First-principles data

When Pd6NiAg2Sn3 (C2/m) is calculated with SevenNet-l3i5 (machine-learned potential), the formation energy per atom is -0.37 eV atom⁻¹. We ran r2SCAN on CrB2 (R-3m) (remark: doubtful: it includes the strain energy of another functional's geometry) and found that its formation energy per atom is -0.32 eV atom⁻¹. In experiments on CrB2 (C32, hexagonal, P6/mmm), the formation enthalpy is -31 kcal/mol, or -0.448 eV/atom. When Ge<sub>3</sub>PO<sub>4</sub>F<sub>3</sub> (P1, #1) is calculated with HSE06, the formation energy per atom is -1.94 eV atom⁻¹. We ran rVV10 on an atomically thin sheet of LaHCl<sub>2</sub> (R3m, #160) (1L) and found that its formation energy per atom is -1.96 eV atom⁻¹. When Ti<sub>2</sub>NbMoC<sub>4</sub> (R-3m, #166) is calculated with PET-OMAD-S (machine-learned potential), the formation energy per atom is -0.67 eV atom⁻¹. When Fe<sub>5</sub>Co<sub>6</sub>Si (Immm, #71) is calculated with PBEsol, the formation energy per atom is -0.14 eV atom⁻¹. When 21R-SiC (R3m, #160) is calculated with HSE06, the formation energy per atom is -0.31 eV atom⁻¹. Measurements on SiC (F-43m) find a formation enthalpy of -73.19 kJ/mol, or -0.3793 eV/atom (298.15 K). When SrAu4In (F-43m) is calculated with PET-OMat-S (machine-learned potential), the formation energy per atom is -0.45 eV atom⁻¹. When ScRh<sub>2</sub>Si<sub>2</sub> (I4/mmm, #139) is calculated with r²SCAN+rVV10 (remark: doubtful: it includes the strain energy of another functional's geometry), the formation energy per atom is -1.09 eV atom⁻¹. When Ca2Ag3AuGe2S4Se4 (P2) is calculated with PET-MAD-S 1.6 (machine-learned potential) (remark: doubtful: it relaxed to a cell whose proportions differ from the given one's by over 8%), the formation energy per atom is -0.76 eV atom⁻¹. We ran MS2 on Nb<sub>12</sub>Bi<sub>3</sub>Sb (Fm-3, #202) (remark: doubtful: it includes the strain energy of another functional's geometry) and found that its formation energy per atom is -0.17 eV atom⁻¹. When Mg<sub>5</sub>SSe<sub>4</sub> (Immm, #71) is calculated with r²SCAN+D3(BJ) (remark: doubtful: it includes the strain energy of another functional's geometry), the formation energy per atom is -1.54 eV atom⁻¹. We ran r²SCAN+rVV10 on In<sub>2</sub>SnO<sub>5</sub> (Cmcm, #63) and found that its formation energy per atom is -1.85 eV atom⁻¹. When InB3P2As2 (Amm2) is calculated with SevenNet-l3i5 (machine-learned potential), the formation energy per atom is 0.13 eV atom⁻¹. When Ga<sub>6</sub>Te<sub>2</sub>Se<sub>3</sub>S (Cm, #8) is calculated with LDA (remark: doubtful: it includes the strain energy of another functional's geometry), the formation energy per atom is -0.47 eV atom⁻¹. We ran r2SCAN on MgHgZnTe<sub>3</sub> (Cm, #8) and found that its formation energy per atom is -0.59 eV atom⁻¹. We ran AM05 on Ga<sub>4</sub>Ge<sub>2</sub>SeS (I-4, #82) and found that its formation energy per atom is -0.27 eV atom⁻¹. We ran PBEsol on FeCoPd<sub>4</sub> (P4/mmm, #123) and found that its formation energy per atom is -0.04 eV atom⁻¹. When V<sub>5</sub>Mo (C2/m, #12) is calculated with HSE06 (remark: doubtful: it includes the strain energy of another functional's geometry), the formation energy per atom is -0.06 eV atom⁻¹. When Ca<sub>6</sub>SnGeO<sub>2</sub> (Pmma, #51) is calculated with PBEsol, the formation energy per atom is -1.65 eV atom⁻¹. When KAuTe<sub>2</sub> (P4/mbm, #127) is calculated with revTPSS (remark: doubtful: it includes the strain energy of another functional's geometry), the formation energy per atom is -0.48 eV atom⁻¹. When Lu<sub>6</sub>TeO<sub>12</sub> (R-3, #148) is calculated with r²SCAN+D3(BJ), the formation energy per atom is -3.46 eV atom⁻¹. We ran r²SCAN+rVV10 on Ba<sub>2</sub>SnBi<sub>2</sub> (Cmc2<sub>1</sub>, #36) and found that its formation energy per atom is -0.88 eV atom⁻¹. When CaRuCoAs<sub>2</sub> (I-4m2, #119) is calculated with LDA (remark: doubtful: it includes the strain energy of another functional's geometry), the formation energy per atom is -0.63 eV atom⁻¹.